At the DFT-PBEsol level, La₂MoO₆ (I4̄2m) shows a volume of 16.2 Å³ per atom. Experimentally, it has a volume of 14.85 Å³/atom (diffraction).

At the rVV10 level, CoPtSe₄ (P2/m) shows a volume of 20.1 Å³ per atom.

At the DFT-r2SCAN level, TaSi₂ (tantalum disilicide) (Pnma) shows a volume of 15.2 Å³ per atom. Experiment gives TaSi2 (P6422) a volume of 14.47 Å³/atom (diffraction).

According to DFT-PBEsol, Ti₅Ru₆ (Immm) (ε_biax = +2% in the (100) plane) has a volume of 15.0 Å³ per atom.

At the BEEF-vdW level, Hf₄NiSb (P4/mcc) shows a volume of 20.4 Å³ per atom.

According to DFT-r2SCAN, ScPbIO6 (P312) has a volume of 14.7 Å³ per atom.

At the PET-OMat-S (machine-learned potential) level, TaAg2 (Immm) shows a volume of 17.5 Å³ per atom.

According to r²SCAN-L, Mg3S2Te (Immm) has a volume of 20.2 Å³ per atom.

At the DFT-r2SCAN level, Ta₂As₂P (Cm) shows a volume of 18.3 Å³ per atom.

At the PET-OMAD-S+D3(BJ) (machine-learned potential) level, ordered Ga₀.₅Al₀.₅Se₀.₇₅S₀.₂₅ (P3m1) (at a pressure of 3 GPa) shows a volume of 21.0 Å³ per atom.

At the SevenNet-0 (machine-learned potential) level, PdInF₆ (P1̄) (+2.4% uniaxial deformation along [100]) shows a volume of 14.7 Å³ per atom.

According to DFT-r2SCAN, BeMg₂Zn₂SeTe₄ (Cm) has a volume of 28.0 Å³ per atom.

At the DFT-r2SCAN level, InGaAs2 (R-3m) shows a volume of 20.9 Å³ per atom.

At the DFT-r2SCAN level, Cu6SnWS8 (F-43m) shows a volume of 19.7 Å³ per atom.

At the r²SCAN+rVV10 level, Mn₂NiO₈ (P3̄) (all spins aligned parallel) shows a volume of 12.7 Å³ per atom.

According to DFT-r2SCAN, Ca₂Fe₂Pb₂C (C2/m) (ε_biax = -1.5% in the (001) plane) has a volume of 20.0 Å³ per atom.

According to MACE-MPA-0 (machine-learned potential), Sc₄Co₂Cu (R3̄m) has a volume of 17.6 Å³ per atom.

At the DFT-PBEsol level, Cu₂HgSiSeS₂Te (Cm) shows a volume of 21.6 Å³ per atom.

According to DFT-r2SCAN, BaBi₂O₆ (P3̄1m) (at a pressure of 7.5 GPa) has a volume of 16.0 Å³ per atom.

According to DFT-r2SCAN, CrSb₂O₆ (P4₂/mnm) has a volume of 11.6 Å³ per atom.

At the DFT-r2SCAN level, Pt7Al3 (C2/m) shows a volume of 14.7 Å³ per atom.

According to Stillinger-Weber (force field), ZnS (P3m1) has a volume of 19.7 Å³ per atom. When ZnS (8-layer polytype, P63mc) is measured, the volume is 19.71 Å³/atom (diffraction).

At the GAM level, HfRuRhIn (P4̄3m) (ε_biax = -1.5% in the (111) plane) shows a volume of 16.6 Å³ per atom.

At the PET-OMat-S (machine-learned potential) level, TaRhNi₄ (F4̄3m) shows a volume of 12.2 Å³ per atom.

At the r²SCAN+rVV10+SOC level, La₃Ni₂S₆ (I4/mmm) (ε_biax = -2.4% in the (001) plane) shows a volume of 21.0 Å³ per atom.

At the DFT-r2SCAN level, Mn₃Fe₉NiPt₂ (Cm) (remark: doubtful) shows a volume of 13.0 Å³ per atom.

At the optPBE-vdW level, MnFe₃Al₄ (P4/mmm) shows a volume of 12.2 Å³ per atom.

At the DFT-PBEsol level, Pb₄S₃ (R3̄m) shows a volume of 26.3 Å³ per atom.

According to B1WC, SrMgSSe (R3m) has a volume of 23.1 Å³ per atom.

According to r²SCAN+rVV10, ordered W₀.₅Mo₀.₅Se₀.₇₅Te₁.₂₅ (Cm) (at a pressure of 4 GPa) has a volume of 22.1 Å³ per atom.

According to DFT-r2SCAN, Sr₃Hg₂P₄ (C2/m) has a volume of 24.9 Å³ per atom.

According to DFT-r2SCAN, Ti₃Ge₂SiN₈ (R3m) has a volume of 10.1 Å³ per atom.